formula	space group	case	experiment	theory	computed smallest valence-to-conduction band gap at the same k-point [eV]
HfZr3S8	P-4m2	at 3 GPa	-	GFN1-xTB (tight binding)	0.609
AuInCl4	C2/m	-	-	B3LYP	2.257
LiInO2	I41/amd	+3.6% biaxial strain in the (100) plane, other dimensions held	-	DFT-PBEsol	2.210
ZnCdSSe	P3m1	-1% (0001) biaxial strain	Cd0.5Zn0.5S0.5Se0.5 (wurtzite, P63mc): band gap 2.45 eV (film, 300 K, optical transmission)	HSE06@PBE	1.406
HfO₂	Pca2₁	+1.6% uniaxial deformation along [010]	unstrained HfO2 (phase not stated): smallest direct gap 5.9 eV	HSE06@PBE	6.614
RbCl	Pm3̄m	-0.5% (110) biaxial strain	unstrained RbCl (NaCl structure, Fm-3m): band gap 8.5 eV	HSE06@PBE	6.544
Hf₂PbSrO₆	Amm2	-0.8% uniaxial deformation along [010]	-	HSE06@PBE	4.685
Hf₃S₄Se₂	P3̄m1	-1% (0001) biaxial strain	-	DFT-r2SCAN	1.158
Cs3BiSbBr9	P3m1	-	-	HSE06@PBE	2.766
ZrSiO₄	P2/c	-	-	DFT-HSE06	5.524
BiNbO4	Cmmm	at 12 GPa	BiNbO4 (P-1) at ambient pressure: band gap 3.36 eV (powder, diffuse reflectance)	DFT-PBE	1.116
YSbO₄	I4₁/amd	-	-	DFT-PBEsol	2.377